First-principles data

GGA-PBEsol gives neutral Vac_Zn in B3 ZnO (32-atom simulation cell) (remark: doubtful: the moment doesn't fit the electron count, so bands are partly filled on this k-mesh) a calculated maximum gap around the Fermi energy of 0.894 eV and a calculated gap between the highest occupied and lowest unoccupied levels of 0.000 eV. In the lab, undoped ZnO (zinc blende, F-43m) shows a band gap of 3.27 eV.
LAK predicts that MgZn3O4 (P3m1) has a calculated maximum gap around the Fermi energy of 1.841 eV and a calculated gap between the highest occupied and lowest unoccupied levels of 1.841 eV. When Mg0.25Zn0.75O (alloy, wurtzite, P63mc) is measured, the band gap is 3.8 eV (film, 300 K, optical absorption).
r²SCAN predicts that neutral Vac_Zn (site 2 of 2) in 4H-ZnS (32-atom simulation cell) (remark: doubtful: the moment doesn't fit the electron count, so bands are partly filled on this k-mesh) has a calculated maximum gap around the Fermi energy of 2.370 eV and a calculated gap between the highest occupied and lowest unoccupied levels of 0.000 eV. In the lab, undoped ZnS (4H, P63mc) shows a band gap of 3.85 eV.
HSE06@PBE gives neutral O_i in rhombohedral KLiTa2O6 (R3, no. 146) (30-atom simulation cell) a calculated maximum gap around the Fermi energy of 4.301 eV and a calculated gap between the highest occupied and lowest unoccupied levels of 4.301 eV.